{"formula": "CaTlTeI", "sg": "R3m", "xc": "rVV10", "incompressibility [GPa]": 23}
{"formula": "V8Mo4Cr", "sg": "C2/m", "xc": "SevenNet-l3i5 (machine-learned potential)", "incompressibility [GPa]": 185}
{"formula": "Fe2Co2Ge", "sg": "R-3m", "xc": "MACE-MPA-0 (machine-learned potential)", "incompressibility [GPa]": 207}
{"formula": "CsPbI3", "sg": "Cmcm", "expt.": "CsPbI3 (Pnma): bulk modulus = 14 GPa (powder, synchrotron XRD in a diamond anvil cell)", "xc": "PET-OMAD-S (machine-learned potential)", "incompressibility [GPa]": 13}
{"formula": "CsKTe3", "sg": "Cmc2_1", "xc": "PET-OMAD-S (machine-learned potential)", "incompressibility [GPa]": 16}
{"formula": "Fe7Co5Ni2", "sg": "P4/mmm", "xc": "EAM (force field)", "incompressibility [GPa]": 168}
{"formula": "In2SnGeO7", "sg": "Cm", "xc": "MACE-MPA-0 (machine-learned potential)", "incompressibility [GPa]": 98}
{"formula": "CoO8Cl2", "sg": "R-3", "xc": "rVV10", "incompressibility [GPa]": 23}
{"formula": "rock-salt SnTe", "expt.": "bulk modulus = 43.5 GPa (cubic, 300 K)", "xc": "MACE-MPA-0 (machine-learned potential)", "incompressibility [GPa]": 38}
{"formula": "FeMn3Co2Pt4", "sg": "Amm2", "xc": "PET-OMat-S (machine-learned potential)", "remark": "not the ground state", "incompressibility [GPa]": 155}
{"formula": "K4As3PH4", "sg": "P1", "xc": "PET-MAD-S 1.6 (machine-learned potential)", "incompressibility [GPa]": 11}
{"formula": "AgCdHgBSe4", "sg": "I-4", "xc": "PET-MAD-S 1.6 (machine-learned potential)", "incompressibility [GPa]": 59}
{"formula": "Ti8Al", "sg": "I4/mmm", "xc": "PBEsol", "incompressibility [GPa]": 117}
{"formula": "CaSn2Te3", "sg": "Immm", "xc": "PET-OMat-S (machine-learned potential)", "incompressibility [GPa]": 39}
{"formula": "MnFe3", "sg": "I4/mmm", "xc": "PBEsol", "remark": "doubtful", "incompressibility [GPa]": 231}
{"formula": "Cd4Zn2Se3STe2", "sg": "Cm", "xc": "MACE-MPA-0 (machine-learned potential)", "incompressibility [GPa]": 40}
{"formula": "ordered Ba4Si0.5Ge0.5Br4", "sg": "P-1", "xc": "PET-OMAD-S (machine-learned potential)", "incompressibility [GPa]": 12}
{"formula": "cubic antiperovskite Ca3GeO", "sg": "Pm-3m", "xc": "MACE-MPA-0+D3(BJ) (machine-learned potential)", "incompressibility [GPa]": 60}
{"formula": "Nb2Cr3Mo", "sg": "R-3m", "xc": "PET-OMat-S (machine-learned potential)", "incompressibility [GPa]": 211}
{"formula": "Mg2NiPdO6", "sg": "R3", "xc": "MACE-MPA-0 (machine-learned potential)", "incompressibility [GPa]": 126}
{"formula": "ordered Y2HfAs0.5P2.5", "sg": "C2/m", "xc": "PET-OMat-S (machine-learned potential)", "incompressibility [GPa]": 98}
{"formula": "ordered LuTe0.5Se0.25S0.25", "sg": "P2/m", "xc": "PBEsol", "incompressibility [GPa]": 83}
{"formula": "V4CuAgGa2", "sg": "Pm", "xc": "PBEsol", "incompressibility [GPa]": 156}
{"formula": "CoNi2Ga6", "sg": "P-3m1", "xc": "PBEsol", "incompressibility [GPa]": 124}
{"formula": "HgZn2Te3", "sg": "I-4m2", "xc": "PBEsol", "incompressibility [GPa]": 48}
{"formula": "Fe3As", "sg": "P6_3/mmc", "xc": "PBEsol", "incompressibility [GPa]": 149}
{"formula": "Zr6C4NO", "sg": "C2/m", "xc": "PBEsol", "incompressibility [GPa]": 237}
{"formula": "BeSiSb2", "sg": "I-42d", "xc": "SevenNet-l3i5+D3(BJ) (machine-learned potential)", "incompressibility [GPa]": 78}
{"formula": "MgZnIn4O8", "sg": "R3m", "xc": "MACE-MPA-0 (machine-learned potential)", "incompressibility [GPa]": 134}
{"formula": "Cs4CaF5", "sg": "I4/m", "xc": "PBEsol", "incompressibility [GPa]": 15}
{"formula": "CuSbTe", "sg": "Pnma", "xc": "MACE-MPA-0 (machine-learned potential)", "incompressibility [GPa]": 43}
{"formula": "RhGaO4", "sg": "I4_1md", "xc": "PBEsol", "incompressibility [GPa]": 227}